IrRu3 (Imm2) by vdW-DF-C09 -> volume 13.6 Å³ per atom
ZnSb (P-1) by r2SCAN meta-GGA -> volume 26.2 Å³ per atom; vs experiment: ZnSb (Pbca): volume = 24.41 Å³/atom (diffraction)
SiS (Cmc21), +2% biaxial strain in the (010) plane by PBEsol+D3(BJ) (remark: doubtful: the cell's symmetry or starting geometry may have kept it from a lower structure) -> volume 20.9 Å³ per atom
In2AlP2As (P3m1), (0001) in-plane biaxial strain of -3% by r2SCAN meta-GGA -> volume 23.7 Å³ per atom
Al3P2Sb (P-4m2) by PET-MAD-S 1.6+D3(BJ) (machine-learned potential) -> volume 22.9 Å³ per atom
MgPtPd2 (P4/mmm) by PET-OMAD-S (machine-learned potential) -> volume 14.9 Å³ per atom
LiPbN (P63mc) by SevenNet-l3i5 (machine-learned potential) -> volume 17.8 Å³ per atom
YZrIr2Al (I-4m2) by PET-OMat-S (machine-learned potential) -> volume 20.1 Å³ per atom
Sr2Li2HfSe5 (C2/m), -1.5% biaxial strain in the (001) plane by r2SCAN meta-GGA -> volume 24.1 Å³ per atom
CsOsF6 (R-3), uniaxial [1-100] strain of +1.5% by GAM -> volume 19.1 Å³ per atom
WCuNi2 (I-4m2) by r2SCAN+rVV10 -> volume 11.8 Å³ per atom
SrZrPd2 (P4/mmm), (001) in-plane biaxial strain of -1% by rev-vdW-DF2 -> volume 21.9 Å³ per atom
Pt2CuZn (Fm-3m) by PET-MAD-S 1.6 (machine-learned potential) -> volume 13.8 Å³ per atom
LaYCu2Ga2 (P-3m1) by HSE06 hybrid DFT -> volume 21.1 Å³ per atom
1T-PtTe2, uniaxial [11-20] strain of -0.5% by r2SCAN+SOC -> volume 26.3 Å³ per atom; vs experiment: unstrained PtTe2 (P-3m1): volume = 24.43 Å³/atom (diffraction)
SrAl2O4 (C2) by HSE06 hybrid DFT -> volume 13.9 Å³ per atom; vs experiment: SrAl2O4 (P21): volume = 13.71 Å³/atom (diffraction)
ReWS3Se (P3m1) by rVV10 -> volume 19.0 Å³ per atom
Ge3Pb3C2 (R3m) by MACE-MPA-0 (machine-learned potential) -> volume 22.0 Å³ per atom
ZrAu (Pmma) by PET-OMat-S (machine-learned potential) -> volume 19.8 Å³ per atom
Sc2YGaN4 (C2/m) by HISS -> volume 11.6 Å³ per atom
ordered AlAs0.5Sb0.5 (P3m1), (0001) in-plane biaxial strain of +1% by MACE-MPA-0 (machine-learned potential) -> volume 26.7 Å³ per atom
NbWMo2Si8 (P4/mmm) by MS0 -> volume 13.7 Å³ per atom
ordered BaHf0.5Zr0.5O3 (Fm-3m) by HSE06 hybrid DFT -> volume 14.6 Å³ per atom
TiO2 (P3221) by AM05 -> volume 19.8 Å³ per atom; vs experiment: TiO2 (P42/mnm): volume = 10.40 Å³/atom (diffraction)